Compound, Symmetry, Functional, Volume in the random-phase approximation [Å3/atom], measured
Hf2AlSi, "Amm2, orthorhombic", the RPA on the volume (on r²SCAN's orbitals), 17.91, -
layered LiMoO2, "R-3m, rhombohedral", the RPA on the volume (on r²SCAN's orbitals), 8.95, -
Mg2GaSbN4, "Pmn21, orthorhombic", the RPA on the volume (on r²SCAN's orbitals), 12.84, -
NbNiH3, "Cmcm, orthorhombic", the RPA on the volume (on r²SCAN's orbitals), 7.19, -
chalcopyrite copper gallium telluride, "I-42d, tetragonal", the RPA on the volume (on r²SCAN's orbitals), 27.14, -
Ca4Hf4O11, Pm, the RPA on the volume (on r²SCAN's orbitals), 13.31, -
beta-gallium oxyhydroxide, "Pmn21, orthorhombic", the RPA on the volume (on r²SCAN's orbitals), 7.97, "GaO(OH) (Pnma): volume 8.22 Å³/atom (293 K, diffraction)"
Na6Ti2O7, "P2/c, monoclinic", the RPA on the volume (on PBEsol's orbitals), 14.23, -
Mg2Cd3TeS4, I-4m2, the RPA on the volume (on r²SCAN's orbitals), 25.58, -
NaLi2AsO4, "Pmn21, orthorhombic", the RPA on the volume (on PBEsol's orbitals), 11.50, -
La3Th3Si4, "Amm2, orthorhombic", the RPA on the volume (on r²SCAN's orbitals), 26.42, -
Zn2SiTe4, "I-4, tetragonal", the RPA on the volume (on r²SCAN's orbitals), 29.32, -